DFT results

[r2SCAN meta-GGA] CuBa₂Se₃ (space group P-6), P = 3 GPa (remark: doubtful: the average over energy may be far from the value at the Fermi level itself, and can even change the other way): density of states within about 0.2 eV of the Fermi level = 0.979 states/eV per atom
[DFT (PBEsol)] TaNbC2 (space group P-6m2), +1% uniaxial strain along [11-20]: density of states within about 0.2 eV of the Fermi level = 0.438 states/eV per atom, mean Fermi velocity = 6.062 10⁵ m/s, uniaxial stress, positive in tension = -0.477 GPa
[DFT-LDA] InAuPdSb (space group F-43m): density of states within about 0.2 eV of the Fermi level = 0.756 states/eV per atom, mean Fermi velocity = 5.239 10⁵ m/s
[DFT (PBE)] Pd₂EuGe₂ (space group P4/nmm) (remark: doubtful): density of states within about 0.2 eV of the Fermi level = 1.081 states/eV per atom, spin polarisation near the Fermi level = 55.30 %
[DFT-LDA] Pb₃Si₅ (space group C222): density of states within about 0.2 eV of the Fermi level = 0.414 states/eV per atom
[r2SCAN meta-GGA] HfTiSi2 (space group P21/m), +3% biaxial strain in the (100) plane: density of states within about 0.2 eV of the Fermi level = 0.273 states/eV per atom
[DFT (PBEsol)] WCoGe (space group P-62m), -3% biaxial strain in the (10-10) plane: density of states within about 0.2 eV of the Fermi level = 1.148 states/eV per atom, largest spin moment on one atom = 0.000 μB, mean in-plane stress, positive in tension = -10.62 GPa
[r2SCAN meta-GGA] cubic perovskite CaMoO3 (space group Pm-3m): density of states within about 0.2 eV of the Fermi level = 0.352 states/eV per atom, shear modulus (Hill average) = 71.29 GPa, Young's modulus (Hill average) = 191.8 GPa, elastic constant C11 = 389.4 GPa, elastic constant C12 = 115.2 GPa, elastic constant C44 = 44.54 GPa
[DFT (PBEsol)] PdTiSi₂ (space group Pmc2₁), +3% biaxial strain parallel to (001), zero out-of-plane strain (remark: doubtful: the average over energy may be far from the value at the Fermi level itself, and can even change the other way): density of states within about 0.2 eV of the Fermi level = 0.442 states/eV per atom
[r²SCAN+D3(BJ)+SOC] Rb (space group Im-3m): density of states within about 0.2 eV of the Fermi level = 0.816 states/eV per atom, mean Fermi velocity = 8.219 10⁵ m/s, shear modulus (Hill average) = 1.05 GPa, Young's modulus (Hill average) = 2.81 GPa, elastic constant C11 = 3.36 GPa, elastic constant C12 = 2.52 GPa [lab value: shear modulus 0.91 GPa (bcc, 298 K), Young's modulus 2.35 GPa (bcc, 298 K), C11 2.96 GPa (cubic, single crystal, 170 K), C12 2.5 GPa (bcc, 298 K)]
[DFT (PBEsol)] Mn4Pd2AlBi (space group Cm) (remark: not the ground state): density of states within about 0.2 eV of the Fermi level = 0.886 states/eV per atom, spin polarisation near the Fermi level = -46.57 %, largest spin moment on one atom = 3.442 μB
[DFT-LDA] TiC (space group P-6m2): density of states within about 0.2 eV of the Fermi level = 0.166 states/eV per atom, mean Fermi velocity = 2.490 10⁵ m/s
[revPBE] Cu₂Rh (space group I4/mmm): density of states within about 0.2 eV of the Fermi level = 1.070 states/eV per atom, mean Fermi velocity = 3.187 10⁵ m/s
[DFT (PBE)] rutile VO2 (space group P42/mnm), -1.2% biaxial strain in the (001) plane: density of states within about 0.2 eV of the Fermi level = 0.514 states/eV per atom, spin polarisation near the Fermi level = 98.17 %, largest spin moment on one atom = 0.837 μB, energy relative to the unstrained cell = 3.903 meV/atom, mean in-plane stress, positive in tension = -5.166 GPa
[LDA (VWN)] Heusler MnPd2Sb (space group Fm-3m): density of states within about 0.2 eV of the Fermi level = 0.456 states/eV per atom, mean Fermi velocity = 5.194 10⁵ m/s, spin polarisation near the Fermi level = -17.23 %, largest spin moment on one atom = 3.887 μB [lab value: ordered moment 4.4 μB (for Mn, magnetic and neutron diffraction study)]
[revPBE] NiPdPtCo₃ (space group Pmm2): density of states within about 0.2 eV of the Fermi level = 1.156 states/eV per atom, spin polarisation near the Fermi level = -72.60 %, largest spin moment on one atom = 1.919 μB
[LAK] PtCoRuSi₆ (space group Imm2), +1.5% biaxial strain parallel to (100), zero out-of-plane strain: density of states within about 0.2 eV of the Fermi level = 0.183 states/eV per atom, energy relative to the unstrained cell = 7.698 meV/atom, mean in-plane stress, positive in tension = 5.792 GPa
[PW91] B₂NP (space group P-3m1): density of states within about 0.2 eV of the Fermi level = 0.097 states/eV per atom
[DFT (PBE)] SnInNi₂ (space group Fm-3m), +1% (001) biaxial strain: density of states within about 0.2 eV of the Fermi level = 0.343 states/eV per atom, mean Fermi velocity = 7.633 10⁵ m/s, energy relative to the unstrained cell = 0.953 meV/atom
[DFT (PBE)] AlInTe₃ (space group P6₃/mmc) (remark: doubtful): density of states within about 0.2 eV of the Fermi level = 0.120 states/eV per atom
[PW91] tetragonal perovskite RuSrO₃ (space group I4/mcm): density of states within about 0.2 eV of the Fermi level = 0.491 states/eV per atom, spin polarisation near the Fermi level = -23.43 %, largest spin moment on one atom = 1.085 μB [lab value: RuSrO3 (perovskite, Pnma): ordered moment 1.4 μB (for Ru, neutron diffraction)]
[DFT (PBE)] hcp Fe (space group P63/mmc) (remark: doubtful): density of states within about 0.2 eV of the Fermi level = 1.268 states/eV per atom, mean Fermi velocity = 3.500 10⁵ m/s
[DFT (PBE)] Mo₃NbSi₃Ge (space group Pm): density of states within about 0.2 eV of the Fermi level = 0.477 states/eV per atom
[DFT (PBE)] MoSnNb₂S₈, ultrathin sheet: density of states within about 0.2 eV of the Fermi level = 0.389 states/eV per atom
[DFT (PBE)] PbP (space group P4/mmm): density of states within about 0.2 eV of the Fermi level = 0.558 states/eV per atom
[r2SCAN meta-GGA] Ni₃Pd₂PtSi₃ (space group Amm2), +1.6% (010) biaxial strain: density of states within about 0.2 eV of the Fermi level = 0.244 states/eV per atom
[PBE+SOC] Cu5Sn (space group P-6m2): density of states within about 0.2 eV of the Fermi level = 0.328 states/eV per atom
[DFT (PBE)] Sn₂CoMnO₆ (space group R3), -3.6% (0001) biaxial strain: density of states within about 0.2 eV of the Fermi level = 0.591 states/eV per atom, spin polarisation near the Fermi level = 97.12 %, largest spin moment on one atom = 4.157 μB
[LAK] SnPdRhMn (space group F-43m), P = 15 GPa: density of states within about 0.2 eV of the Fermi level = 0.522 states/eV per atom, mean Fermi velocity = 6.010 10⁵ m/s, spin polarisation near the Fermi level = -26.76 %, largest spin moment on one atom = 3.986 μB
[DFT (PBE)] TiCuMg₂ (space group P4/mmm), P = 16 GPa: density of states within about 0.2 eV of the Fermi level = 0.885 states/eV per atom, mean Fermi velocity = 3.340 10⁵ m/s
[SCAN] YB6 (space group Pm-3m), +2.25% biaxial strain in the (111) plane: density of states within about 0.2 eV of the Fermi level = 0.118 states/eV per atom
[DFT (PBEsol)] Hf2Zr2C3N (space group R3m), +2% uniaxial strain along [0001]: density of states within about 0.2 eV of the Fermi level = 0.170 states/eV per atom, energy relative to the unstrained cell = 6.358 meV/atom, uniaxial stress, positive in tension = 8.467 GPa